Computed values

With DFT-PBE, we obtain for Sm4O4Se3 (Amm2, orthorhombic) a bulk modulus K of 84 GPa. Calculations on CrFeBe4 (P-3m1) with DFT (r2SCAN) yield a bulk modulus K of 132 GPa. Calculations on SnIr2S3 (P2_1, monoclinic) with r2SCAN+rVV10 yield a bulk modulus K of 164 GPa. With DFT (r2SCAN), we obtain for CaTi2O5 (Pmmn, orthorhombic) a bulk modulus K of 72 GPa. With DFT (r2SCAN), we obtain for SrCoCuP2 (P4/nmm, tetragonal) a bulk modulus K of 78 GPa. With DFT (r2SCAN), we obtain for MgV2Rh5Pd4 (Pmm2) a bulk modulus K of 207 GPa. Calculations on MgAu2Sn3Bi3 (R3m) with DFT (r2SCAN) yield a bulk modulus K of 40 GPa. With r2SCAN+rVV10, we obtain for La2ZnO2Cl4 (P-4m2, tetragonal) a bulk modulus K of 46 GPa. With r2SCAN+rVV10, we obtain for kosmochlor (NaCrSi2O6) a bulk modulus K of 135 GPa. Experimentally, it has a bulk modulus of 134 GPa (with a fitted pressure derivative of 2.0, by high-pressure x-ray diffraction, on a single crystal). Calculations on Co2AlGe2 (P-3m1, trigonal) with DFT (r2SCAN) yield a bulk modulus K of 153 GPa. Calculations on BaAuPb (P63/mmc) with DFT (r2SCAN) yield a bulk modulus K of 40 GPa. With DFT (r2SCAN), we obtain for Sc2Ni2Ge (P4/mbm, tetragonal) a bulk modulus K of 118 GPa. With DFT (r2SCAN), we obtain for Ti3Al5Ge2 (I4/mmm, tetragonal) a bulk modulus K of 115 GPa. With DFT (r2SCAN), we obtain for Ba2ZnO2Br2 (C2/m, monoclinic) a bulk modulus K of 37 GPa. Calculations on BaZr2N3I (P4/nmm, tetragonal) with r2SCAN+rVV10 yield a bulk modulus K of 54 GPa. With DFT (r2SCAN), we obtain for GdPdTl (P-62m, hexagonal) a bulk modulus K of 89 GPa.